We ran GGA-PBE on orthorhombic TiSiO4 in Cmmm (+0.5% biaxial strain parallel to (010)) and found that its lowest optical phonon at the zone centre (negative if imaginary) is -85.72 cm⁻¹.
We ran r²SCAN+SOC on Ba2HfPbO6 in P4/mmm (-1.2% uniaxial strain along [001]) and found that its volume is 15.0 Å³/atom.
When rhombohedral ZnSiO3 in R32 (+4.5% [11-20] uniaxial strain, lateral dimensions fixed) is calculated with GGA-PBEsol, the mean distance to the nearest neighbour is 1.844 Å, the shortest distance from O to its first shell of neighbours is 1.769 Å and the longest distance from O to its first shell of neighbours is 1.984 Å.
We ran r²SCAN on zinc-blende SnC in F-43m and found that its density is 6.746 g/cm³, its mean distance to the nearest neighbour is 2.186 Å, its lattice constant a is 5.049 Å and its shortest distance from Sn to another atom is 2.186 Å.
We ran PET-OMat-S (machine-learned potential) on rhombohedral ScAlBi2 in R3m and found that its lowest optical phonon at the zone centre (negative if imaginary) is 19.62 cm⁻¹.
When trigonal Mn2SSe in P3m1 is calculated with GGA-PBEsol, the magnetic moment is 2.46 μB/atom.
We ran GGA-PBE on monoclinic CsH2PO4 in P21/m (+1.5% biaxial strain parallel to (001)) and found that its electron effective mass is 0.49 m_e.
We ran rigid-ion Morse (force field) on rhombohedral BaTiO3 (-0.8% biaxial strain parallel to (0001)) (remark: doubtful) and found that its volume is 12.7 Å³/atom. Measurements on unstrained BaTiO3 (R3m) find a volume of 12.84 Å³/atom (diffraction).
We ran DFT-LDA on rhombohedral PbSnBi2 in R3m and found that its volume is 31.3 Å³/atom.
When orthorhombic Pd3Cu in Cmmm is calculated with WC, the density of states within about 0.2 eV of the Fermi level is 1.102 states/eV per atom.
We ran revPBE on monoclinic ScCu2InO4 in P2/m ((001) biaxial strain, ε∥ = +1%, ε⊥ = 0) (remark: doubtful) and found that its hole mass (harmonic mean over directions) is 4.325 m_e.
When NaCl-type SnTe is calculated with GGA-PBEsol, the bulk modulus is 47 GPa. As measured, SnTe (Fm-3m) has a bulk modulus of 42 GPa (rock-salt).
When cubic GeHfO4 in F-43m is calculated with GGA-PBE (remark: doubtful), the hole mass (harmonic mean over directions) is 2.648 m_e.
We ran MACE-MPA-0 (machine-learned potential) on orthorhombic SnSi5 in Imm2 and found that its elastic Debye temperature is 412.9 K.
When a free-standing 2D crystal of HfTiS2Se2 (isotropic in-plane strain of -0.8%) is calculated with optB86b-vdW, the electron affinity is 5.59 eV.
When Na3In in I4/mmm (at 6 GPa) is calculated with PET-OMat-S (machine-learned potential), the volume is 22.9 Å³/atom.
When rhombohedral Sc2GaAlS6 in R3 (uniaxial strain ε = -1% along [0001]) is calculated with GGA-PBEsol, the mean transverse strain is 0.274 %.
When SnGe2Si3N8 in Pm is calculated with r²SCAN, the volume is 11.9 Å³/atom.
When orthorhombic CoCu2Al3 in Fmm2 is calculated with LAK (remark: doubtful: it includes the strain energy of another functional's geometry), the formation energy is 0.03 eV/atom.
When tetragonal Hf2SnSiO8 in I-4m2 is calculated with GGA-PBEsol, the shear modulus (Hill average) is 68.58 GPa, the Young's modulus (Hill average) is 185.7 GPa, the elastic constant C11 is 329.0 GPa, the elastic constant C12 is 126.4 GPa and the elastic constant C13 is 144.2 GPa.
We ran GGA-PBE on tetragonal Ni2PCl in P-4m2 and found that its lowest optical phonon at the zone centre (negative if imaginary) is 113.8 cm⁻¹.
When trigonal Cd6Se5Te in P3m1 is calculated with SevenNet-0 (machine-learned potential), the volume is 31.0 Å³/atom.
We ran PET-OMAD-S (machine-learned potential) on monoclinic ScInN2 in C2/m (remark: without LO-TO splitting) and found that its highest zone-center phonon is 593 cm-1.
We ran DFT-LDA on Zr3Ti3In2C2 in Pmmm and found that its formation energy is -0.63 eV/atom.